DFT results

| Crystal | Space group | expt. | Method | Volume [Å³/atom] |
|---|---|---|---|---|
| BeHg3Se4 | No. 121 | - | HSEsol | 24.8 |
| Sr3(BO3)2 | Pnnm | Sr3(BO3)2 (R-3c): volume 13.48 Å³/atom (diffraction) | r2SCAN | 14.5 |
| BaSiP2O8 | No. 12 | - | r²SCAN0 | 12.3 |
| NbLa2KO6 | No. 12 | - | r2SCAN | 15.8 |
| full-Heusler SnFeCo2 | - | - | r2SCAN | 13.2 |
| BiSbTe2 | No. 156 | - | rev-vdW-DF2 | 34.3 |
| melilite-type CoCa2Si2O7 | - | volume 12.89 Å³/atom (297 K, diffraction) | r²SCAN+U | 12.8 |
| spinel zinc thioaluminate | - | volume 17.88 Å³/atom (diffraction) | r2SCAN | 17.9 |
| monoclinic lithium metavanadate | No. 15 | - | r2SCAN | 11.6 |
| Li2ZnS2 | P3m1 | - | r²SCAN+rVV10 | 16.2 |
| Ni6FeZr2 | No. 12 | - | r2SCAN | 12.9 |
| Rh7Ru3 | No. 187 | - | r2SCAN | 13.7 |
| Zn2Sn2Sb3P | C2 | - | r²SCAN+rVV10 | 28.6 |
| GaTi3C | No. 63 | - | r2SCAN | 14.1 |
| Sn4InAg3Ba2 | No. 5 | - | r2SCAN | 28.0 |
| MgCd2ZnTe4 | I-4 | - | r2SCAN | 33.1 |
| OsBaSi | No. 129 | - | PBEsol | 25.7 |
| MgLi2O2 | No. 164 | - | HSE06 | 8.4 |
| Ir2Gd7Se2 | No. 44 | - | r2SCAN | 25.9 |
| PtLa2Ge | No. 38 | - | r2SCAN | 26.5 |
| CuTi | No. 129 | CuTi (P4/mmm): volume 14.08 Å³/atom (diffraction) | PBEsol | 14.0 |
| Cu2Ag3 | P4/nmm | - | r2SCAN | 15.0 |
| Bi3Pt2Sb | No. 4 | - | vdW-DF-cx | 24.8 |
| W2C | P-31m | - | PBEsol | 12.3 |